With phonons alone in PBEsol, with the spins held in order, at 300 K, we obtain for Mn3Co20B6 (Fm-3m) a resistivity due to electron-phonon scattering at 300 K of 138.71 μΩ·cm.
With Boltzmann equation in r²SCAN, we obtain for AgZn2BO4 (I-42m) a relative coherence contribution to the lattice thermal conductivity at 300 K (BTE, r2SCAN) of 3.19 %, a κ_L,max/κ_L,min at 300 K (r2SCAN, BTE) of 1.36, a r2SCAN BTE phonon thermal conductivity κ_ph in the direction of poorest heat conduction at 300 K of 5.25 W/(m·K), an average phonon linewidth-to-frequency ratio at 300 K from the Boltzmann transport equation with r2SCAN of 2.00 %, a κ_l,avg (300 K, phonon BTE, r2SCAN) of 6.52 W/(m·K) and a r2SCAN orientationally averaged lattice thermal conductivity κ_lat for 50 nm grains at 300 K of 3.7 W/(m·K).
With DFT (r2SCAN), we obtain for CaAg₂Au₄ (I4/mmm) a volume of 19.6 Å³ per atom.
With PBE0, we obtain for Ba3Ga4O9 (P-1) a high-frequency relative permittivity of 3.07, a lowest optical phonon frequency at Γ of 49 cm⁻¹ and a maximum zone-center phonon frequency with LO-TO splitting of 768 cm⁻¹.
With DFT (r2SCAN), we obtain for anticotunnite Li₂O a modulus of rigidity (G) of 51 GPa and a Young's modulus E of 126 GPa. Experimentally, Li2O (Fm-3m) has a Young's modulus of 140 GPa (ceramic).
With r²SCAN+rVV10, we obtain for wurtz-stannite Ag₂HgGeS₄ (Pmn2₁) a density ρ of 5.64 g/cm³, an E_hull (compound itself excluded from the hull) of -3 meV/atom and a crystal binding energy relative to isolated atoms of 3.21 eV atom⁻¹. As measured, Ag2HgGeS4 (orthorhombic) has a density of 5.629 g/cm³ (X-ray density).
With r²SCAN+rVV10, we obtain for hexagonal perovskite Ba₅Nb₄O₁₅ a volume of 14.2 Å³ per atom. In the lab, Ba5Nb4O15 (P-3m1) shows a volume of 14.28 Å³/atom (298 K, diffraction).
With hybrid DFT (HSE06), we obtain for PbCl2-type ThS₂ (Pnma) a calculated energy gap of 1.68 eV.
With r²SCAN+U with independent particles and r²SCAN+U's gap, at long wavelengths, we obtain for Cu₅V₂O₁₀ (P2₁/c) an IPA birefringence Δn(0) in the static limit of 0.140 and an independent-particle refractive index in the long-wavelength limit of 2.38.
With r²SCAN+rVV10, we obtain for SrY₂O₄ (Pnma) a volume of 14.5 Å³ per atom. Measurements on SrY2O4 (Pnma) find a volume of 14.58 Å³/atom (diffraction).
With r²SCAN+U, we obtain for CuV₅O₁₂ (C2) a volume of 13.3 Å³ per atom.
Calculations on Pd₅Ge (C2/m) with DFT (r2SCAN) yield a √⟨v_F²⟩ of 3.78 10⁵ m/s, an a-axis plasma energy ħω_p of 3.49 eV, a plasma frequency along the b axis of 3.36 eV and a c-axis plasma frequency of 3.82 eV.
Calculations on GdNiO₂ (C2/m) with r²SCAN+U yield a calculated minimum direct energy gap of 2.36 eV.
Calculations on CuRh₂Te₄ (Fd3̄m) with Meep, on r²SCAN yield a wire grid polarizer contrast ratio at 365 nm of 21.8 dB and an optical transmission through the wire-grid polarizer (WGP) at 365 nm of 64 %.
With DFT (r2SCAN), we obtain for NiO (Fm-3m) a magnetic moment of 0.00 μB per atom.
With PET-MAD, anharmonic (SCPH), on a structure that the potential relaxed and DFT didn't, we obtain for Au₂S₃ (Fdd2) (temperature: 300) a static frequency of the softest supercell mode at 300 K from SCPH with an MLIP of 3 cm⁻¹, a static ω of the softest cell-doubling phonon (T = 300 K, SCPH, ML potential) of 3 cm⁻¹, a SCPH anharmonicity parameter σ at T = 300 K with quantum nuclear motion, using a machine-learning interatomic potential of 0.33, a MLIP-based SCPH lattice vibrational free energy at 300 K of -39.6 meV/atom and a degree of anharmonicity σ at 300 K from SCPH with a machine-learning interatomic potential, neglecting zero-point vibrations of 0.33.